DFT results

optPBE-vdW run on Ba2AuO4 [I4/mmm, no. 139] finished: density of states within about 0.2 eV of the Fermi energy = 0.096 states/eV per atom
DFT-PBEsol run on RuCu [P-6m2], (11-20) surface, 3.9 Å film finished: density of states within about 0.2 eV of the Fermi energy = 1.550 states/eV per atom
r2SCAN+D3(BJ) run on Zr2TaS6 [C2/m, no. 12], ultrathin sheet, 1L finished: density of states within about 0.2 eV of the Fermi energy = 0.336 states/eV per atom
DFT-r2SCAN run on YNi2B2C [I4/mmm, no. 139] finished: density of states within about 0.2 eV of the Fermi energy = 0.483 states/eV per atom
vdW-DF3-opt1 run on (11-20) Y4C2Te surface [R-3m, no. 166], 9.2 Å thick film finished: density of states within about 0.2 eV of the Fermi energy = 0.517 states/eV per atom
DFT-PBEsol run on Cr3Fe [R-3m] finished: density of states within about 0.2 eV of the Fermi energy = 1.101 states/eV per atom, Fermi velocity averaged over the Fermi surface = 3.290 10⁵ m/s, spin polarization near the Fermi level = 29.23 %, polycrystalline shear modulus in the Voigt-Reuss-Hill approximation = 123.2 GPa, Young's modulus (Voigt–Reuss–Hill average) = 320.0 GPa, single-crystal elastic constant C11 = 416.9 GPa
DFT (LDA) run on (11-20) PtPdSi4 surface [R-3m, no. 166], 8.2 Å thick film finished: density of states within about 0.2 eV of the Fermi energy = 0.222 states/eV per atom
DFT-r2SCAN run on SrLaSi3 [Cmcm, no. 63] finished: density of states within about 0.2 eV of the Fermi energy = 0.502 states/eV per atom
rVV10 run on (10-10) Mg2Ge surface [P-62m, no. 189], 6.2 Å thick film (remark: doubtful) finished: density of states within about 0.2 eV of the Fermi energy = 0.648 states/eV per atom
rVV10+SOC run on NpSe3 [P21/m, no. 11], ultrathin sheet, 1L finished: density of states within about 0.2 eV of the Fermi energy = 0.697 states/eV per atom, maximum local spin moment = 2.979 Bohr magnetons, maximum absolute local orbital moment = 2.862 Bohr magnetons
DFT-r2SCAN run on (11-20) Au5CuSn6 surface [P-31m, no. 162], 7.4 Å thick film (remark: doubtful) finished: density of states within about 0.2 eV of the Fermi energy = 0.552 states/eV per atom
PBEsol+SOC run on Pd2Ni [I4/mmm] finished: density of states within about 0.2 eV of the Fermi energy = 1.535 states/eV per atom, maximum local spin moment = 0.868 Bohr magnetons, maximum absolute local orbital moment = 0.082 Bohr magnetons
vdW-DF run on (110) Sc3RhCo2 surface [P4/mmm, no. 123], 8.8 Å thick film finished: density of states within about 0.2 eV of the Fermi energy = 0.891 states/eV per atom, spin polarization near the Fermi level = -19.40 %, maximum local spin moment = 0.453 Bohr magnetons
DFT-HSE06 run on Sc4FeCo3, (100) film, about 9 Å thick ({110} on the underlying cubic axes), with Ru for the outermost Co finished: density of states within about 0.2 eV of the Fermi energy = 0.329 states/eV per atom, spin polarization near the Fermi level = -12.23 %, maximum local spin moment = 2.612 Bohr magnetons
BEEF-vdW run on (110) Rh8Cu surface [I4/mmm, no. 139], 16.9 Å thick film finished: density of states within about 0.2 eV of the Fermi energy = 1.770 states/eV per atom
vdW-DF-C09 run on (11-20) TiCuAl surface [P-6m2, no. 187], 4.2 Å thick film finished: density of states within about 0.2 eV of the Fermi energy = 1.245 states/eV per atom
DFT-HSE06 run on UAsS [P4/nmm] finished: density of states within about 0.2 eV of the Fermi energy = 0.319 states/eV per atom, spin polarization near the Fermi level = 49.44 %, maximum local spin moment = 2.285 Bohr magnetons [lab value: ordered moment 1.24 μB (for U, 4 K, neutron powder diffraction)]
AM05 run on Au2AgAl [P4/mmm] finished: density of states within about 0.2 eV of the Fermi energy = 0.259 states/eV per atom
DFT-PBEsol run on WTiSi2 [Pmn21] finished: density of states within about 0.2 eV of the Fermi energy = 0.484 states/eV per atom
AM05 run on (11-20) Co2AuCu3Sn6 surface [P312, no. 149], 10.6 Å thick film finished: density of states within about 0.2 eV of the Fermi energy = 0.695 states/eV per atom
optB86b-vdW run on LaCuGa [P-62m, no. 189] finished: density of states within about 0.2 eV of the Fermi energy = 0.616 states/eV per atom
DFT-r2SCAN run on (101) Sc3Ir2Zn surface [P4/mmm, no. 123], 9.1 Å thick film (remark: doubtful) finished: density of states within about 0.2 eV of the Fermi energy = 0.679 states/eV per atom
WC run on Ti5Te [Cmmm, no. 65] finished: density of states within about 0.2 eV of the Fermi energy = 1.352 states/eV per atom
DFT-HSE06 run on BaSr8Ca4, (100)-oriented slab, roughly 7 angstroms thick, using the ordered phase's crystallographic axes, outermost calcium atoms replaced by europium finished: density of states within about 0.2 eV of the Fermi energy = 0.809 states/eV per atom, spin polarization near the Fermi level = 10.28 %, maximum local spin moment = 7.207 Bohr magnetons
DFT-r2SCAN run on (0001) Sr3RhN3 surface [P63/m, no. 176], 7.9 Å thick film finished: density of states within about 0.2 eV of the Fermi energy = 0.802 states/eV per atom
DFT-HSE06 run on (001) Pd6NiAl2 surface [Fmmm, no. 69], 12.0 Å thick film finished: density of states within about 0.2 eV of the Fermi energy = 0.325 states/eV per atom
DFT-PBEsol run on TaMo8 [I4/mmm, no. 139] finished: density of states within about 0.2 eV of the Fermi energy = 0.555 states/eV per atom, polycrystalline shear modulus in the Voigt-Reuss-Hill approximation = 124.8 GPa, Young's modulus (Voigt–Reuss–Hill average) = 325.0 GPa, single-crystal elastic constant C11 = 485.3 GPa, single-crystal elastic constant C12 = 168.3 GPa, single-crystal elastic constant C13 = 166.7 GPa
mBEEF run on NiTe [R3m, no. 160], ultrathin sheet, 3-layer-thick film finished: density of states within about 0.2 eV of the Fermi energy = 0.683 states/eV per atom
HSE06+D3(BJ) run on Zr2TiSnTe8 [P2/m], sheet, 1 layer finished: density of states within about 0.2 eV of the Fermi energy = 0.198 states/eV per atom
DFT (LDA) run on (100) MgRh2Ni surface [I-4m2, no. 119], 7.5 Å thick film finished: density of states within about 0.2 eV of the Fermi energy = 1.298 states/eV per atom
DFT-HSE06 run on (101) Ba2RhPdGa surface [P4/nmm, no. 129], 8.5 Å thick film finished: density of states within about 0.2 eV of the Fermi energy = 0.448 states/eV per atom
DFT (LDA) run on Sc2Ir6B [Fm-3m, no. 225] finished: density of states within about 0.2 eV of the Fermi energy = 0.454 states/eV per atom